First-principles data

trigonal Al₃PAsSb in P3m1, ε_[112̄0] = +2%, uniaxial by PBE => E_strained − E_unstrained 2.845 meV/atom, uniaxial stress σ (positive in tension) 1.850 GPa
cubic Fe₂HgCd in Fm3̄m by PBE (remark: not the ground state; without LO-TO splitting) => top zone-centre optical mode 178 cm-1
rhombohedral Al₂PSb in R3m, P = 2 GPa by GW (G₀W₀@PBE) => calculated E_gap 1.16 eV
monoclinic Y₂GeO₅ in C2/c by PBEsol => atomic volume 13.9 Å³/atom [experiment: volume 14.09 Å³/atom (300 K, diffraction)]
rhombohedral InGaSeTe in R3m, +1.5% isotropic strain within the (0001) plane by PBE+D3(BJ) => atomic volume 30.1 Å³/atom
rhombohedral Bi₂SeTe₂ in R3̄m by PBE+D3(BJ) => atomic volume 31.7 Å³/atom
tetragonal V₂AgO₄ in I4₁/amd, ferromagnetic configuration by PBE => calculated E_gap 0.00 eV
orthorhombic Na₂FeO₃ in Cmc2₁, (001) in-plane biaxial strain of +1%, no out-of-plane cell relaxation by PBEsol => average nearest-neighbor distance 1.941 Å, smallest first-neighbour distance of sodium 2.328 Å, maximum first-shell bond length around sodium 2.403 Å
InAlSb2 in R3m, at 0.5 GPa by PBE (remark: without LO-TO splitting) => top zone-centre optical mode 302 cm-1
monoclinic CdZn₃SO₃ in Pm, +0.75% isotropic strain within the (001) plane by PBEsol => lowest zone-centre optic mode frequency (negative when imaginary) 41.13 cm-1
ZrVSiGe in Pmm2 by LDA => E_f -0.46 eV atom⁻¹
tetragonal Al₂AsSb in P4/mmm by WC => DOS near EF (about ±0.2 eV) 0.520 states/eV per atom, mean magnitude of the group velocity on the Fermi surface 6.396 10⁵ m/s
cubic Li₆MnCl₈ in Fm3̄m by PBE (remark: doubtful) => electron band mass 5.09 m₀
rhombohedral Mg₂TiGeO₆ in R3 by PBE (remark: doubtful: the differences between the cells may be largely numerical noise or rounding) => harmonic average of the effective mass of holes over crystal directions 1.601 m₀
monoclinic Hf₂SiN₄ in Cc by MACE-MPA-0 (machine-learned potential) => atomic volume 11.7 Å³/atom
cubic RuCuAl in F4̄3m, -3% isotropic strain within the (111) plane by RPBE (remark: doubtful) => mean in-plane stress σ∥ (positive = tensile) -2.952 GPa
tetragonal LiLaSb₂O₇ in I4̄m2 by r2SCAN => E_f -2.14 eV atom⁻¹
hexagonal MoSSe in P6̄m2 by PBE+D3(BJ) => atomic volume 18.4 Å³/atom
cubic LuDyFe₄ in F4̄3m, -1.2% isotropic strain within the (001) plane by MACE-MPA-0 (machine-learned potential) => E_strained − E_unstrained 2.360 meV/atom, mean in-plane stress σ∥ (positive = tensile) -2.008 GPa
vacancy-ordered double perovskite Cs₂SnCl₆ in Fm3̄m by HSE06@PBE => calculated E_gap 3.99 eV [experiment: optical gap 4.4 eV (cubic vacancy-ordered perovskite, powder, optical absorption)]
TaW3S8 in Pmm2, +2% biaxial strain in the (010) plane, other dimensions held by r2SCAN => DOS near EF (about ±0.4 eV) 0.194 states/eV per atom
tetragonal Zn₂SeTe in P4̄m2 by PBE => calculated minimum vertical band gap 1.021 eV [experiment: ZnSe0.5Te0.5 (alloy, F-43m): band gap 2.12 eV]
trigonal HfSi₅C₆ in P3m1 by r2SCAN+rVV10 => harmonic average of the effective mass of holes over crystal directions 0.746 m₀
γ-MgH₂ by PET-OMat-S (machine-learned potential) => atomic volume 10.0 Å³/atom [experiment: MgH2 (P42/mnm): volume 10.27 Å³/atom (diffraction)]